K5Ti3O8 [#2] | r2SCAN+rVV10 | density 2.31 g/cm³ | energy above competing phases 152 meV/atom | cohesive energy 5.19 eV/atom
RbCuF4 [#189] | DFT-r2SCAN | energy of formation -2.21 eV/atom
CaCdB2O5 [#7] | DFT-r2SCAN | volume 11.5 Å³/atom
Mn19O20 [#23] | r2SCAN+U | density 4.33 g/cm³ | energy above competing phases 73 meV/atom
CsMn4Sb3 [#123] | r2SCAN+rVV10 | computed least direct gap 0.51 eV
ordered BaZr0.5Ti0.5N2 [#129] | DFT-r2SCAN | energy of formation -1.52 eV/atom
AgHgAsS3 [Cc] | DFT-PBE | computed band gap 1.20 eV; vs experiment: band gap = 1.9 eV (powder)
MgI2 [Fd-3m] | HSE06 with spin-orbit coupling | computed band gap 3.83 eV
IO2 [P21/c] | diffusion Monte Carlo on cohesion (with LDA's fixed nodes, against r2SCAN+rVV10) | correction by diffusion Monte Carlo to the cohesive energy -0.38 eV per atom
AcVO4 [I41/amd], temperature: 1200 | PET-MAD, by classical dynamics at 300 K | linear thermal expansion at 300 K in dynamics under a universal potential 5.8 10⁻⁶/K
orthorhombic perovskite KNbO3 | DFT-PBE | computed least direct gap 3.10 eV
Mg2NCl [#166] | DFT-r2SCAN | volume 13.9 Å³/atom